DFT results

| formula | symmetry | system | measured | method | remark | computed energy gap [eV] |
|---|---|---|---|---|---|---|
| Y₃SbO₆ | R-3 | - | - | HSE06 hybrid DFT | - | 3.12 |
| ZnCd₅O₆ | C2/m | (010) slab, 4.9 Å film | ZnCd5O6 (alloy, Fm-3m): band gap 1.09 eV (film, ARPES) | HISS | - | 0.69 |
| Ta2O5 | Pbam | - | Ta2O5 (phase not stated): band gap 4.0 eV (approximate) | HSE06 hybrid DFT | - | 4.47 |
| RhAsTe | P2₁3 | (001) slab, 12.3 Å film | - | HSE06 hybrid DFT | - | 0.57 |
| Cu₂LaMg | - | film, in (10-10) orientation,, about 8 Å thick | - | HSE03 | - | 0.00 |
| Zr₂ScMg | P4mm | (110) slab, 8.9 Å film | - | HSE03 | - | 0.00 |
| ramsdellite TiO₂ | Pnma | (100) slab, 14.1 Å film | bulk TiO2 (phase not stated): band gap 3.15 eV (approximate) | DFT (PBEsol) | - | 2.74 |
| CuSc₄Mg₃ | P4/mmm | - | - | HSE06 hybrid DFT | - | 0.00 |
| BaYPt2P2 | P-3m1 | (11-20) surface, 4.1 Å film | - | HSE06 hybrid DFT | - | 0.00 |
| ZnRh₂Mo | P4/mmm | (110) slab, 7.9 Å film | - | HSEsol | - | 0.00 |
| ordered In₀.₇₅Al₀.₂₅As | Amm2 | - | - | PBEsol+D3(BJ) | doubtful: the gap is so narrow that the bands may be crossed or inverted | 0.03 |
| MgZrN2 | I41/amd | (110) surface, 7.9 Å film | - | HSE06 hybrid DFT | - | 1.72 |